First-principles data

[r2SCAN meta-GGA] SnGeSi4 (P3m1, #156), under 4 GPa: volumetric strain = -4.457 %
[PET-OMat-S (machine-learned potential)] SrAg5 (P6/mmm): E_f = -0.20 eV/atom
[HSE06 hybrid DFT] In2Al4Sb3As3 (P3m1, #156): calculated direct band gap = 0.364 eV
[DFT (PBEsol)] Cs3F2Cl (P-3m1): E_f = -2.43 eV/atom
[TASK] LaNbO4 (lanthanum orthoniobate) (P2/c, #13): calculated bandgap = 4.38 eV [experiment: LaNbO4 (monoclinic fergusonite, C2/c): band gap = 4.35 eV (powder, UV-vis diffuse reflectance)]
[DFT (PBEsol)] Ga3Al4As7 (I-4m2, #119): E_f = -0.38 eV/atom
[r2SCAN meta-GGA] Cd4Zn3S6Se (R3m, #160), +1% biaxial strain parallel to (0001), zero out-of-plane strain (remark: without LO-TO splitting): highest-frequency Γ mode without LO–TO splitting = 327 1/cm
[DFT (PBEsol)] K2SnCd2Te4 (C2/m) (remark: without LO-TO splitting): highest-frequency Γ mode without LO–TO splitting = 162 1/cm